First-principles data

Q: What does rVV10 give for GeCl3 (R-3) (remark: without LO-TO splitting)?
A: The ω$_{max}$(Γ) is 397 cm-1.

Task: estimate the BEEF-vdW result for tetragonal LaAgIn$_{3}$ (I4mm) (remark: without LO-TO splitting).
Answer: ω$_{max}$(Γ) 182 cm-1

Task: estimate the PBEsol result for tetragonal Au$_{2}$Cu (P4/nmm) (remark: without LO-TO splitting).
Answer: ω$_{max}$(Γ) 219 cm-1

Q: What does r²SCAN give for L12 Pt$_{3}$In (Pm-3m) (+1.2% strain applied along the [001] axis) (remark: without LO-TO splitting)?
A: The ω$_{max}$(Γ) is 181 cm-1.

Q: What does rVV10 give for rhombohedral TiSnPtS$_{6}$ (R3) ((0001) in-plane biaxial strain of +1.2%) (remark: doubtful: the cells may differ in a second way, such as a distortion that only some of them made, so their differences needn't come from the stated change; without LO-TO splitting)?
A: The ω$_{max}$(Γ) is 314 cm-1.

Q: What does PBEsol give for TiIrCo2 (P4/mmm) (remark: without LO-TO splitting)?
A: The ω$_{max}$(Γ) is 269 cm-1.

Task: estimate the PBEsol result for chalcopyrite AgInTe$_{2}$ (at p = 1 GPa) (remark: without LO-TO splitting).
Answer: ω$_{max}$(Γ) 171 cm-1
Experiment gives AgInTe2 (I-42d) at ambient pressure a highest zone-centre phonon of 168 cm⁻¹ (far-infrared reflectivity).

Task: estimate the AM05+SOC result for B2 AuMg (remark: without LO-TO splitting).
Answer: ω$_{max}$(Γ) 211 cm-1

Q: What does PET-OMAD-S+D3(BJ) (machine-learned potential) give for orthorhombic BeZn$_{2}$Te$_{3}$ (Imm2) (remark: without LO-TO splitting)?
A: The ω$_{max}$(Γ) is 483 cm-1.

Task: estimate the PBEsol result for monoclinic BaV$_{2}$O$_{6}$ (C2/m) (remark: without LO-TO splitting).
Answer: ω$_{max}$(Γ) 994 cm-1

Q: What does rVV10 give for orthorhombic PtNO$_{2}$F$_{6}$ (Cmmm) (at p = 3 GPa) (remark: without LO-TO splitting)?
A: The ω$_{max}$(Γ) is 2318 cm-1.

Q: What does rVV10 give for monoclinic Cd$_{2}$MnI$_{5}$Cl (Cm) (uniaxial [100] strain of +3%, laterally clamped) (remark: without LO-TO splitting)?
A: The ω$_{max}$(Γ) is 186 cm-1.

Task: estimate the r2SCAN+D3(BJ) result for MgCaO2 (R-3m) (-1.6% biaxial strain in the (0001) plane) (remark: without LO-TO splitting).
Answer: ω$_{max}$(Γ) 553 cm-1

Q: What does PBEsol give for Mg3Ti2Ru (P4/mmm) (remark: without LO-TO splitting)?
A: The ω$_{max}$(Γ) is 285 cm-1.

Q: What does WC give for cubic NaK$_{3}$ZrSe$_{4}$ (P-43m) (remark: without LO-TO splitting)?
A: The ω$_{max}$(Γ) is 269 cm-1.

Task: estimate the PBEsol result for scheelite SrWO$_{4}$ (uniaxial [110] strain of +1.6%, laterally clamped) (remark: without LO-TO splitting).
Answer: ω$_{max}$(Γ) 911 cm-1
As measured, unstrained SrWO4 (I41/a) has a highest zone-centre phonon of 921 cm⁻¹ (room-temperature Raman scattering).

Q: What does HSE06 give for rhombohedral TlBiSTe (R3m) (in the KBiSTe lattice) (remark: without LO-TO splitting)?
A: The ω$_{max}$(Γ) is 179 cm-1.

Task: estimate the SevenNet-l3i5+D3(BJ) (machine-learned potential) result for orthorhombic CuC$_{2}$N$_{3}$ (Cmcm) (remark: doubtful: it relaxed to a cell whose proportions differ from the given one's by over 8%; without LO-TO splitting).
Answer: ω$_{max}$(Γ) 2415 cm-1
In the lab, it shows a highest zone-centre phonon of 2294 cm⁻¹ (powder, Raman and infrared spectroscopy).

Q: What does PET-OMAD-S (machine-learned potential) give for η-AuSn4 (Ccce) (remark: without LO-TO splitting)?
A: The ω$_{max}$(Γ) is 139 cm-1.

Task: estimate the r²SCAN result for orthorhombic K$_{3}$TaS$_{2}$Se$_{2}$ (Fmm2) (remark: without LO-TO splitting).
Answer: ω$_{max}$(Γ) 431 cm-1

Q: What does PBEsol give for hexagonal AuInSn (P6$_{3}$mc) (remark: without LO-TO splitting)?
A: The ω$_{max}$(Γ) is 129 cm-1.

Q: What does EAM (force field) give for PdAl2 (Fm-3m) (remark: without LO-TO splitting)?
A: The ω$_{max}$(Γ) is 210 cm-1.

Q: What does HSE06 give for orthorhombic Sc$_{6}$AlN$_{7}$ (Immm) ((001) in-plane biaxial strain of +0.8%) (remark: without LO-TO splitting)?
A: The ω$_{max}$(Γ) is 725 cm-1.

Task: estimate the rVV10 result for rhombohedral HfS$_{2}$ (R-3m) (remark: without LO-TO splitting).
Answer: ω$_{max}$(Γ) 321 cm-1
As measured, HfS2 (P-3m1) has a highest zone-centre phonon of 338 cm⁻¹ (Raman at room temperature).